In experiments on GaP (F-43m), the volume is 20.24 Å³/atom (diffraction).
Task: estimate the GGA-PBE result for wurtzite GaP (P63mc).
Answer: average volume per atom 21 Å^3/atom

Task: estimate the GGA-PBE result for HfZrNi₂Si₄ (#6) ((001) biaxial strain, ε = +1.5%).
Answer: density of electronic states g(E) within roughly 0.2 eV on either side of the Fermi level 0.304 states/eV per atom

Q: What does r²SCAN give for AuSbSe₂ (#156)?
A: The average volume per atom is 30 Å^3/atom.

Q: What does PW91 give for a freestanding sheet of W₃MoSe₈?
A: The theoretical lowest direct band-gap energy E_dir is 1.473 eV.

Q: What does PET-OMAD-S (machine-learned potential) give for 2H-SiC?
A: The softest optical mode frequency at q = 0 (negative if unstable) is 257.0 cm-1.

Task: estimate the GGA-PBE result for NdCo9Si4 (I4/mcm).
Answer: average volume per atom 12 Å^3/atom

Task: estimate the GGA-PBE result for Al₄PAs₃ (#160) (cell parameters taken from Ga₄PAs₃).
Answer: softest optical mode frequency at q = 0 (negative if unstable) 61.20 cm-1

When LuTe (Fm-3m) is measured, the volume is 26.48 Å³/atom (diffraction).
Q: What does GGA-PBEsol give for LuTe (#216)?
A: The average volume per atom is 36 Å^3/atom.

Task: estimate the MACE-MPA-0 (machine-learned potential) result for LaMnSi₂ (#63) ((010) biaxial strain, ε = -2%).
Answer: total energy per atom referenced to zero strain 7.720 meV/atom and average in-plane stress (tensile positive) -3.336 GPa

As measured, ZrN (Fm-3m) has a formation enthalpy of -365.3 kJ/mol (298 K, NIST-JANAF thermochemical tables).
Q: What does GGA-PBEsol give for ZrN (#187)?
A: The E_f is -1.6 eV atom⁻¹.

Q: What does HSE06@PBE give for InGa₄AlN₆ (#156)?
A: The theoretical lowest direct band-gap energy E_dir is 2.024 eV.

Q: What does GGA-PBE give for pre-perovskite PbTiO₃ (ε_[001] = -2%, uniaxial)?
A: The conduction-band effective mass is 1.18 mₑ.

Task: estimate the r²SCAN result for a sheet of Ga4SeS3 (+0.8% uniaxial strain in its plane, at right angles to a shortest lattice vector).
Answer: transverse in-plane strain ε_trans -0.180 %

Q: What does GGA-PBEsol give for Mg2GeSiN4 (I-4) (at 10 GPa)?
A: The conduction-band effective mass is 0.46 mₑ.

Q: What does rev-vdW-DF2 give for Pb₄C₃Ge (#156)?
A: The volumetric mass density is 8.870 g/cm3, the average nearest-neighbor distance ⟨dNN⟩ is 2.375 Å, the lattice constant a is 3.873 Å, the lattice parameter c is 13.51 Å and the Pb-site bond distance averaged over the first neighbor shell is 2.343 Å.

Q: What does GGA-PBEsol give for Cu₄NH (#215) (+2.4% (001) biaxial strain, out-of-plane dimension fixed)?
A: The softest optical mode frequency at q = 0 (negative if unstable) is -31.70 cm-1.

Task: estimate the GGA-PBE result for a freestanding sheet of AgP₂BiTe₆.
Answer: softest optical mode frequency at q = 0 (negative if unstable) 21.13 cm-1

Q: What does PET-OMat-S (machine-learned potential) give for Pt₄GeSi₃ (#8)?
A: The E_f is -0.6 eV atom⁻¹.

In the lab, Ta (Im-3m) shows a shear modulus of 69 GPa (annealed), a Young's modulus of 186 GPa (bulk), a C11 of 261 GPa (bcc) and a C12 of 157.4 GPa (single crystal, 300 K).
Q: What does GGA-PBEsol give for body-centered cubic Ta?
A: The density of electronic states g(E) within roughly 0.2 eV on either side of the Fermi level is 1.299 states/eV per atom, the Fermi velocity averaged over the Fermi surface is 6.151 10⁵ m/s, the shear modulus (VRH average) is 70.47 GPa, the modulus of elasticity (Hill average) is 189.8 GPa, the elastic stiffness coefficient c11 is 281.9 GPa and the elastic stiffness coefficient c12 is 168.2 GPa.

Task: estimate the GGA-PBE result for CaMn₂PAs (#156) (at a pressure of 4 GPa).
Answer: average volume per atom 19 Å^3/atom

Task: estimate the HSE03 result for InLi₃O₂ (#166) (at a pressure of 7.5 GPa).
Answer: theoretical Eg 1.0 eV

Task: estimate the GGA-PBEsol result for a freestanding sheet of Zr₂S₃Se (ε_biax = +0.8% in plane) (remark: doubtful).
Answer: orientationally averaged effective hole mass (harmonic average) 1.813 mₑ

Q: What does GGA-PBE give for Ga₂NP (#156) (ε_[112̄0] = -0.75%, uniaxial)?
A: The average volume per atom is 16 Å^3/atom.

Experiment gives GaP0.5As0.5 (alloy, F-43m) a smallest direct gap of 2.04 eV (polycrystal, 1e+17 carriers per cm³, 300 K, electroreflectance).
Task: estimate the HSE06@PBE result for Ga₂PAs (#156) (+2.4% (0001) biaxial strain, out-of-plane dimension fixed).
Answer: theoretical lowest direct band-gap energy E_dir 1.260 eV

Q: What does r²SCAN give for CoPdNi2Si8 (Cm) (+1.6% biaxial strain in the (010) plane)?
A: The density of electronic states g(E) within roughly 0.4 eV on either side of the Fermi level is 0.209 states/eV per atom and the average in-plane stress (tensile positive) is 4.339 GPa.

In experiments on unstrained CdCr2Se4 (spinel, Fd-3m), the saturation moment per atom is 0.854 μB.
Task: estimate the r²SCAN result for CdCr2Se4 (Fd-3m) (on the lattice of CdCr2S4).
Answer: net magnetization 0.9 μ_B/atom

Task: estimate the PET-OMat-S (machine-learned potential) result for MnCoN (#62).
Answer: E_f 0.0 eV atom⁻¹

Task: estimate the GGA-PBE result for Se (#12) (remark: doubtful: the k-mesh, or the interpolation on it, may be too coarse).
Answer: density of electronic states g(E) within roughly 0.2 eV on either side of the Fermi level 0.173 states/eV per atom and Fermi velocity averaged over the Fermi surface 5.889 10⁵ m/s

As measured, MoN (B1, Fm-3m) has a = 4.25 Å (film, approximate, from (200) spacing, ion beam deposited). As measured, MoN (phase not stated) has a density of 9180 kg/m³.
Q: What does GGA-PBEsol give for B1-MoN?
A: The volumetric mass density is 9.217 g/cm3, the average nearest-neighbor distance ⟨dNN⟩ is 2.148 Å, the lattice constant a is 4.295 Å and the shortest Mo nearest-neighbor distance is 2.148 Å.

Q: What does GGA-PBEsol give for Hf₃TiO₈ (#71) (ε_[100] = +1.5%, uniaxial)?
A: The lattice constant a is 6.370 Å, the b-axis lattice constant is 6.690 Å, the lattice parameter c is 6.702 Å, the volumetric mass density is 8.271 g/cm3, the average nearest-neighbor distance ⟨dNN⟩ is 2.012 Å and the shortest bond length from Ti to its first coordination sphere is 1.982 Å.

Q: What does PET-OMAD-S (machine-learned potential) give for zincblende SiGe?
A: The shear modulus (VRH average) is 46.46 GPa, the modulus of elasticity (Hill average) is 116.0 GPa, the elastic stiffness coefficient c11 is 121.0 GPa, the elastic stiffness coefficient c12 is 54.41 GPa and the elastic stiffness coefficient c44 is 58.06 GPa.

Task: estimate the GGA-PBEsol result for ScInAl₂N₄ (#82) ((001) biaxial strain, ε = -1%).
Answer: static relative permittivity 11